formula  symmetry  case  expt.  method  remark  result
strontium telluride  P6₃/mmc  (101̄0) face, film thickness 4.0 Å  SrTe (Fm-3m): electron affinity = 2.4 eV (temperature dependence of conductivity and thermionic emission)  PBEsol+D3(BJ)  -  conduction band minimum below the vacuum level 2.68 eV
PbZrF6  Cmme  (110) surface, 6.2 Å film  -  HSE06  -  surface energy γ 0.24 J/m²
Np₂Se₅  P4₂/nmc  -  -  r2SCAN  -  near-Fermi-level density of states (DOS, window half-width ≈ 0.4 eV) 0.573 states/eV per atom; near-EF spin polarization 77.86 %; maximum atom-resolved spin moment 3.383 Bohr magnetons
CuClI  P1̄  -  -  SevenNet-0 (machine-learned potential)  -  cell volume per atom 30.9 Å³ per atom
TaMoS2Se2  Pmc21  sheet, 4 layers  -  r2SCAN+D3(BJ)  -  cleavage energy 0.48 J/m²
NbS2F2  P-1  sheet, 1 layer  -  LDA  -  conduction band minimum below the vacuum level 3.92 eV
Ru₃Co₆Cu₅  P3m1  point defect Au_Ru (site 2 of 3), x_Au = 11.1%  -  PBEsol  -  near-Fermi-level density of states (DOS, window half-width ≈ 0.4 eV) 0.942 states/eV per atom; near-EF spin polarization -23.35 %; maximum atom-resolved spin moment 1.638 Bohr magnetons
CuZn₈  I4/mmm  -  -  PBEsol  without LO-TO splitting  top zone-centre optical mode 177 1/cm
FeTaTe₃  P2₁/m  isolated sheet, 2-layer stack  -  HSE06+D3(BJ)  doubtful  near-EF spin polarization -32.86 %
CaCuO₂  Cmcm  point defect S_O (3-fold site), 1/16 substitution  -  r2SCAN  -  a-axis length 3.370 Å; lattice constant b 15.78 Å; cell length c 3.928 Å; average bond length at the dopant site (3 nearest neighbors) 2.087 Å; lattice volume change on a per-atom basis 4.765 %
Cr₈Co  I4/mmm  -  -  MVS  doubtful  near-Fermi-level density of states (DOS, window half-width ≈ 0.4 eV) 0.772 states/eV per atom; near-EF spin polarization 14.79 %; maximum atom-resolved spin moment 1.825 Bohr magnetons
Rh₄Pt₅  I4/mmm  (110) face, film thickness 11.6 Å  -  HSE06  -  calculated energy band gap 0.00 eV
NbMo₄  I4/m  (110) face, film thickness 15.0 Å  -  r2SCAN  -  mean NN distance 2.657 Å; film thickness (nucleus to nucleus) 13.70 Å; shortest interatomic contact 2.486 Å
CoNi  -  (001) thin film, film thickness ca. 8 Å, Miller–Bravais indices {10-11} in the hexagonal parent, Mn substitution at the outermost Co positions  -  PBEsol  -  mean NN distance 2.425 Å; z_max − z_min of the atomic positions 5.923 Å; substituent–host NN distance in the slab 2.421 Å
Au₄CuGa  Cmmm  -  -  r2SCAN  -  a-axis length 4.202 Å; lattice constant b 10.94 Å; cell length c 4.207 Å; mass per unit volume 15.82 g/cm^3; mean NN distance 2.695 Å; shortest interatomic contact 2.692 Å
ScBiSe  P4/nmm  (110) face, film thickness 5.4 Å  -  r2SCAN  doubtful  near-Fermi-level density of states (DOS, window half-width ≈ 0.2 eV) 0.599 states/eV per atom